Simulation summary

DFT (r2SCAN) predicts that Hf3Ru4Al (No. 47) has a volume of 16.0 Å³ per atom.
r2SCAN+rVV10 gives Hg2AsCl2 (C2/m) a volume of 25.3 Å³ per atom.
r2SCAN+rVV10 gives KPdScCl6 (No. 149) a volume of 27.3 Å³ per atom.
r2SCAN+U predicts that K2FeTeO6 (No. 166) has a volume of 13.4 Å³ per atom.
DFT (r2SCAN) gives Pd5Ga6 (No. 71) a volume of 15.3 Å³ per atom.
r2SCAN+rVV10 gives C6H8CaN2O8S2 (No. 2) a volume of 10.5 Å³ per atom.
DFT (r2SCAN) predicts that NaPb2RhO6 (No. 146) has a volume of 13.1 Å³ per atom.
DFT (r2SCAN) gives Ir (P42/mnm) a volume of 14.4 Å³ per atom. In experiments on Ir (Fm-3m), the volume is 14.15 Å³/atom (diffraction).
DFT (r2SCAN) gives FeIr2Al8 (Immm) a volume of 14.7 Å³ per atom.
r2SCAN+rVV10 gives AuSnTe (Pca21) a volume of 25.8 Å³ per atom.
DFT (r2SCAN) gives Sc3Ir4In (R-3m) a volume of 16.5 Å³ per atom.
r2SCAN+U gives K2NaCrO4 (No. 82) a volume of 16.3 Å³ per atom.
DFT (r2SCAN) predicts that YSc3Zn8 (P3m1) has a volume of 17.1 Å³ per atom.
DFT (r2SCAN) predicts that Ti5WRh4 (P4/mmm) has a volume of 15.0 Å³ per atom.
DFT (r2SCAN) gives SrPdAlSi2 (No. 119) a volume of 18.6 Å³ per atom.
DFT (r2SCAN) gives La3MnN5 (No. 140) a volume of 14.7 Å³ per atom.
r2SCAN+rVV10 gives LiAgSnCl4 (No. 74) a volume of 24.6 Å³ per atom.
DFT (r2SCAN) gives ordered YCuGe0.5Si0.5 (No. 187) a volume of 18.9 Å³ per atom.
DFT (r2SCAN) predicts that Zr6Ir7Ga16 (No. 225) has a volume of 16.2 Å³ per atom.
DFT (r2SCAN) gives Mg2Ag8In (No. 44) a volume of 18.4 Å³ per atom.
r2SCAN+rVV10 predicts that SrBiCuSe3 (P21/m) has a volume of 26.1 Å³ per atom.
r2SCAN+rVV10 predicts that Cs2U3Se8 (No. 12) has a volume of 37.9 Å³ per atom.
r2SCAN+U predicts that Cu6FeO8 (No. 225) has a volume of 12.4 Å³ per atom.
DFT (r2SCAN) predicts that K2BaTa2O7 (No. 139) has a volume of 14.7 Å³ per atom.
DFT (r2SCAN) predicts that Ba6Ag5Ge (Immm) has a volume of 33.8 Å³ per atom.
DFT (r2SCAN) predicts that Ti2CoPt9 (No. 123) has a volume of 14.9 Å³ per atom.
DFT (r2SCAN) predicts that BaPdPtGa2 (No. 129) has a volume of 21.1 Å³ per atom.
DFT (r2SCAN) predicts that Tm5Pt3 (P63/mcm) has a volume of 22.4 Å³ per atom.
DFT (r2SCAN) gives 2H-LiTaSe2 a volume of 18.0 Å³ per atom.
DFT (r2SCAN) gives Y2Ni3PtGe4 (No. 115) a volume of 16.3 Å³ per atom.
DFT (r2SCAN) gives TiPd14Ag (No. 123) a volume of 15.0 Å³ per atom.
DFT (r2SCAN) gives LaCeOs2P2O2 (No. 99) a volume of 16.9 Å³ per atom.